Hg3Zn2SeTe4 [R3m], (11-20) surface, 4.4 Å film / r2SCAN+D4 / E_vac − E_VBM 5.4 eV
1T-titanium diselenide [P-3m1, no. 164] / PBE / electronic density of states near the Fermi level (within about 0.2 eV) 0.308 states/eV per atom / mean magnitude of the group velocity on the Fermi surface 4.227 10⁵ m/s
HfSnO4 [P21212, no. 18] / r²SCAN / formation enthalpy -2.9 eV per atom
ScCu3In2O6 [C2/m] / PBEsol / atomic volume 13 Å3/atom
arsenopyrite (iron arsenic sulfide), (001) facet, 10.5 Å thick film / rVV10 (remark: doubtful: it includes the strain energy of another functional's geometry) / γ_surf 1.3 J/m^2
SiGe [Pnma] / PBE / a 6.527 Å / unit-cell parameter b 3.948 Å / unit-cell edge length c 6.843 Å / ρ_calc 3.794 g/cm3 / mean distance to the closest neighbouring atom 2.403 Å / shortest distance between non-H atoms 2.381 Å
W2Mo (100) surface [C2/m, no. 12], 14.3 Å thick film / r²SCAN (remark: doubtful: it includes the strain energy of another functional's geometry) / γ_surf 3.9 J/m^2
PtAuSn8 [C222] / PBE / formation enthalpy -0.2 eV per atom
FeB-type TiSi [Pnma] / PBEsol / a 6.455 Å / unit-cell parameter b 3.622 Å / unit-cell edge length c 4.963 Å; vs experimental value: a = 6.55, b = 3.64, c = 4.99 Å (published cell of synthetic TiSi, on the paper's own axes)
ordered Zr0.5Ti0.5O2 [C2/m, no. 12] / PW91 (remark: doubtful: it includes the strain energy of another functional's geometry) / formation enthalpy -3.3 eV per atom; vs experimental value: ZrTiO4 (alloy, Pbcn): formation enthalpy = -2024 kJ/mol (298.15 K, oxide-melt solution calorimetry)
cubic perovskite barium titanate / PBEsol / atomic volume 13 Å3/atom; vs experimental value: volume = 12.89 Å³/atom (diffraction)
Mo2CoS4 [C2/m, no. 12] / PBEsol / minimum distance between any two atoms 2.267 Å
MnNiP (010) surface [Pnma, no. 62], 5.2 Å thick film / PBE / electronic density of states near the Fermi level (within about 0.2 eV) 0.740 states/eV per atom / spin polarization near EF -16.88 % / maximum local spin moment 2.786 Bohr magnetons
SiC (silicon carbide) [Pmma, no. 51], (100) facet, 6.0 Å thick film / r²SCAN / γ_surf 1.9 J/m^2; vs experimental value: SiC (phase not stated): mean surface energy = 2.8 J/m² (ceramic)
TiP-type hafnium phosphide, substitutional S impurity at the P site (S_P) (site 2 of 2), 1 in every 16 substituted / PBEsol / electronic density of states near the Fermi level (within about 0.4 eV) 0.283 states/eV per atom
GdSb (gadolinium antimonide) [Fm-3m, no. 225] / LDA / a 6.119 Å / ρ_calc 8.087 g/cm3 / mean distance to the closest neighbouring atom 3.060 Å / minimum distance between any two atoms 3.060 Å; vs experimental value: a = 6.21 Å (rock salt, quoted from earlier literature)